First-principles data

Cd5S3SeTe (R3m) was studied in HSE06, where its calculated band gap equals 0.70 eV.

Ga incorporated on the Al sublattice (Ga(Al)) in scandium orthoaluminate (R32) (1 in every 8 substituted) was studied in PBEsol, where its lattice constant a equals 5.079 Å, its lattice constant c equals 13.61 Å, its mean distance from the doped site to its 6 nearest neighbours equals 2.021 Å and its change in volume per atom equals 0.750 %.

wurtzite InP (P63mc) was studied in LDA, where its volume equals 24.6 Å³/atom. When InP (F-43m) is measured, the volume is 25.27 Å³/atom (diffraction).

Within PBE+D3(BJ), a nanosheet of MoWSe3Te (P2/m) (1-layer) (remark: doubtful) is found to have an ionization energy of 4.82 eV.

PdTa2S6 (C2/m) was studied in PET-MAD-S 1.6 (machine-learned potential) (remark: doubtful: it includes the strain energy of another functional's geometry), where its formation energy equals -1.00 eV/atom.

B2NP (P3m1) was studied in GFN1-xTB (tight binding), where its volume equals 9.0 Å³/atom.

Within HSE06@PBE, a nanosheet of Mo2S3Te (Cm) (2-layer slab) is found to have a calculated band gap of 1.62 eV.

Within LDA, a neutral missing Ta atom (Va(Ta)) (site 1 of 2) in VNbTa2N4 (Cm) (pure-element reservoirs, 24-atom supercell) (remark: doubtful: it includes the strain energy of another functional's geometry) is found to have a formation energy of 4.52 eV.

a PdIr4(100) slab (C2/m) (11.9 Å thin film) was studied in PET-OMat-S (machine-learned potential), where its surface energy equals 2.42 J/m2.

Mo3WC4 (Imm2) was studied in MACE-MPA-0 (machine-learned potential), where its volume equals 10.3 Å³/atom.

Within PBEsol, a rock-salt calcium monoselenide(001) slab (Fm-3m) (8.8 Å thin film) is found to have an ionization energy of 4.77 eV.

Within PBE, a slab cut parallel to the (110) plane of InScN2 (~9 Å thick ({100} of the parent cubic lattice), outermost Sc replaced by Y) is found to have a work function of 3.26 eV.

Within LDA, Cs4BaNa7 (P-3m1) is found to have a calculated band gap of 0.00 eV.

Within PBE, Si incorporated on the In sublattice (Si(In)) in InCuGeS4 (I-4) (1 in every 5 substituted) is found to have a lattice constant a of 5.502 Å, a lattice constant c of 10.46 Å, a mean distance from the doped site to its 4 nearest neighbours of 2.185 Å and a change in volume per atom of -2.362 %.

A neutral missing Si atom (v(Si)) (next to 4 Si) in Si5Ge3 (P-43m) (32-site supercell) was studied in PBEsol (remark: doubtful: the moment doesn't fit the electron count, so bands are partly filled on this k-mesh), where its net spin moment of the cell equals 0.667 μB and its largest spin moment on one atom equals 0.038 μB.

Au incorporated on the Pt sublattice (Au(Pt)) in PdPtSi (I-4m2) (1 in every 8 substituted) was studied in PBEsol, where its lattice constant a equals 4.050 Å, its lattice constant c equals 5.598 Å, its mean distance from the doped site to its 4 nearest neighbours equals 2.522 Å and its change in volume per atom equals 0.937 %.

O substituting for N (site 5 of 8) in SiGe5N8 (Pm) (1 in 16) was studied in AM05 (remark: doubtful), where its net spin moment of the cell equals 0.092 μB and its largest spin moment on one atom equals 0.009 μB.

Within PBEsol, a slab cut parallel to the (100) plane of Mg3H2Cl4 (≈7-Å-thick layer, indices in the ordered crystal's lattice basis) is found to have an electron affinity of 2.97 eV.

P incorporated on the C sublattice (P(C)) (next to 1 Nb and 5 Ta) in NbTa3C4 (Cmmm) (1 in every 16 substituted) was studied in PBE, where its substitution energy equals 1.78 eV.

A neutral missing S atom (Va(S)) (next to 3 V) in VCrS4 (P-6m2) (24-site supercell) was studied in PBE+D3(BJ) (remark: doubtful), where its net spin moment of the cell equals 0.000 μB.

Within PBEsol, TiNbO4 (Pmn21) is found to have a lattice constant a of 2.946 Å, a lattice constant b of 9.469 Å, a lattice constant c of 4.736 Å, a density of 5.146 g/cm³, a mean distance to the nearest neighbour of 1.971 Å and a mean distance from Nb to its 6 nearest neighbours of 2.027 Å.

O incorporated on the Cl sublattice (O(Cl)) in SmSI-type hafnium chloronitride (doped with 12.5% oxygen, biaxially strained by +1.6% in the ordered crystal's own (0001) plane) was studied in PBE+D3(BJ), where its lattice constant a equals 3.631 Å, its lattice constant c equals 27.33 Å, its mean distance from the doped site to its 6 nearest neighbours equals 2.389 Å and its change in volume per atom equals -0.036 %.

Sr5Sb2PO12 (P-1) was studied in SevenNet-0 (machine-learned potential) (remark: doubtful: the cell and its end members may not have kept one structure), where its energy of mixing from Sr5Sb3O12 and Sr5P3O12 in the P-1 structure equals 73.43 meV/atom.

Within LDA, a nanosheet of MoWO4 (Cm) (1-layer) is found to have a calculated band gap of 1.11 eV.